According to HSE, TeO₂ (No. 43) (+1% biaxial strain in the (001) plane) has a theoretical smallest direct gap of 5.106 eV. In experiments on unstrained TeO2 (alpha-TeO2 (paratellurite), P41212), the smallest direct gap is 3.79 eV (powder, diffuse reflectance spectroscopy).

According to MS0, ZrHf₃Se₈ (No. 12) has a theoretical smallest direct gap of 0.282 eV.

According to SOGGA11-X, B₅N₄P (No. 82) (+0.8% uniaxial strain along [001]) has a theoretical smallest direct gap of 6.814 eV.

According to r²SCANh, wurtzite BP (No. 186) (+3% uniaxial strain along [11-20], other dimensions held) has a theoretical smallest direct gap of 3.158 eV. In the lab, BP (F-43m) shows a smallest direct gap of 4.25 eV (film, photo- and electroreflectance).